GGA-PBE predicts that Ba2TiRuO6 (space group P4/mmm) has an average volume per atom of 13.1 Å^3/atom.

LDA predicts that In₂Al₃P₄As (space group R3m) has a calculated energy gap of 1.27 eV.

GGA-PBE predicts that Lu₄PdGe₈ (space group Pmm2) (under 5 GPa pressure) has a DOS near E_F (about ±0.4 eV) of 0.344 states/eV per atom.

GGA-PBEsol gives WC₂ (space group P6₂22) a Fermi-level density of states of 0.320 states/eV per atom.

GGA-PBEsol predicts that CoAlNi (space group P3m1) has a product of resistivity and electron mean free path, averaged over directions of 9.631 10⁻¹⁶ Ω m², a ρ_0λ within the basal plane of 8.932 10⁻¹⁶ Ω m² and a ρλ along the c-axis of 11.42 10⁻¹⁶ Ω m².

r²SCAN predicts that rutile HfO2 (space group P42/mnm) (remark: doubtful: it includes the strain energy of another functional's geometry) has a ΔH_f of -3.89 eV per atom. Measurements on HfO2 (monoclinic, P21/c) find a formation enthalpy of -1144.7 kJ/mol, or -3.9547 eV/atom (298 K).

GGA-PBE predicts that HgZn₄S₅ (space group R3m) (under +3.6% shear between [0001] and [11-20]) has a directional harmonic mean hole mass ⟨1/m_h*⟩⁻¹ of 0.458 mₑ, a strain energy per atom of 1.903 meV/atom and a τ of 0.784 GPa.

vdW-DF-cx gives AuSbSn₂ (space group P-3m1) a calculated energy gap of 0.00 eV.

r²SCAN gives PtZnGe2 (space group P-3m1) (on the lattice of PtZnSn2) a Fermi-level density of states of 0.397 states/eV per atom and an average Fermi velocity of 7.425 10⁵ m/s.

GGA-PBE predicts that YGaAlN₃ (space group Cm) (+1.5% uniaxial strain parallel to [100]) has a conduction-band effective mass of 0.69 mₑ.

PBE0@PBE predicts that InAl₃O₆ (space group R3) (+1.5% equibiaxial strain in (10-10)) has a calculated minimum vertical band gap of 5.810 eV.

GGA-PBE gives YLuAl₂O₆ (space group P-3m1) (+1% equibiaxial strain in (0001)) an average volume per atom of 11.7 Å^3/atom.

WC gives YTaO₄ (space group P-4m2) (remark: doubtful: it includes the strain energy of another functional's geometry) a ΔH_f of -3.25 eV per atom. Measurements on YTaO4 (M' monoclinic, P2/c) find a formation enthalpy of -2067 kJ/mol (powder, 298 K, oxide melt solution calorimetry with literature oxide enthalpies).

HSE06@PBE predicts that a two-dimensional structure of In₂TaNbP₄Br₄ has a calculated minimum vertical band gap of 0.767 eV.

LDA gives a two-dimensional structure of ZrS₂ (ε_xx = +1.5%, other strain components zero, x ∥ shortest lattice vector) a lowest q = 0 optical phonon frequency ν_opt (minus sign if imaginary) of 162.3 cm⁻¹.

GGA-PBEsol gives AuAgIn₃ (space group C2) (keeping the AuAgSn₃ lattice) an average distance from each atom to its closest neighbor of 2.772 angstrom and a mean first-shell distance at the In site of 2.995 angstrom.

SCAN predicts that ZrHfCN (space group Cm) has a DOS near E_F (about ±0.2 eV) of 0.225 states/eV per atom.

GGA-PBE gives a two-dimensional structure of SnGe₃Se₄ (biaxially strained in plane by -0.8%) an average distance from each atom to its closest neighbor of 2.583 angstrom, a vertical height h between the lowest and highest atoms of 2.792 angstrom, a distance from selenium to the closest atom in its first coordination shell of 2.532 angstrom and a distance from Se to its farthest first-shell neighbor of 3.057 angstrom.

GGA-PBEsol gives Mg₆S₃Se₂Te (space group P3m1) a conduction-band effective mass of 0.22 mₑ.

PBE+D3(BJ) predicts that Hf₃SnS₈ (space group P-3m1) (+3% biaxial (0001) strain at constant perpendicular cell length) has an average distance from each atom to its closest neighbor of 2.573 angstrom, a distance from sulfur to the closest atom in its first coordination shell of 2.564 angstrom and a distance from S to its farthest first-shell neighbor of 2.599 angstrom.

PBE+D3(BJ) predicts that InB5P6 (space group P-62m) has a density of 2.907 g/cm^3, an average distance from each atom to its closest neighbor of 1.912 angstrom, a cell parameter a of 5.839 angstrom, a unit cell dimension c of 6.862 angstrom and a mean In-site bond distance (CN = 3) of 2.302 angstrom.

GGA-PBEsol gives IrCo₃GeSi₃ (space group R3) (under 7.5 GPa pressure) a cell parameter a of 6.311 angstrom, a unit cell dimension c of 7.848 angstrom, a density of 9.677 g/cm^3, an average distance from each atom to its closest neighbor of 2.330 angstrom, a distance from cobalt to the closest atom in its first coordination shell of 2.320 angstrom and a distance from Co to its farthest first-shell neighbor of 2.793 angstrom.

rigid-ion Morse (force field) predicts that SnGeO₄ (space group I-4m2) has a VRH shear modulus G of 84.24 GPa, an isotropic Young's modulus in the Voigt–Reuss–Hill (VRH) scheme of 221.5 GPa, an elastic modulus C11 of 370.6 GPa, an elastic modulus C12 of 139.2 GPa, an elastic modulus C13 of 139.7 GPa and an elastic modulus C33 of 249.6 GPa.

GGA-PBE predicts that fcc Ni has an average volume per atom of 10.9 Å^3/atom. When it is measured, the volume is 10.94 Å³/atom (diffraction).

HSE03 gives a two-dimensional structure of SnCl₂ (keeping the PbCl₂ lattice) a calculated energy gap of 2.88 eV.

GGA-PBEsol gives GeSiO4 (space group I-4m2) a ΔH_f of -2.21 eV per atom.

PBE+D3(BJ) gives NbMoSSe₃ (space group P3m1) an average volume per atom of 19.7 Å^3/atom.

GGA-PBEsol predicts that InGaPSb (space group R3m) (-1.5% biaxial (0001) strain at constant perpendicular cell length) (remark: without LO-TO splitting) has a highest phonon wavenumber at q = 0 (without LO–TO splitting) of 346 cm⁻¹.

LDA gives BePbSSe (space group P3m1) an average volume per atom of 23.1 Å^3/atom.

GGA-PBE gives Sn₄GeSeTe₄ (space group R3m) (under 3 GPa pressure) an average volume per atom of 28.9 Å^3/atom.

GGA-PBEsol gives LiAg (space group Cmcm) an average volume per atom of 16.0 Å^3/atom. In the lab, LiAg (Pm-3m) shows a volume of 15.90 Å³/atom (diffraction).

GGA-PBE gives HfMoSeTe₃ (space group P3m1) (-1% equibiaxial strain in (0001)) a DOS near E_F (about ±0.2 eV) of 0.341 states/eV per atom.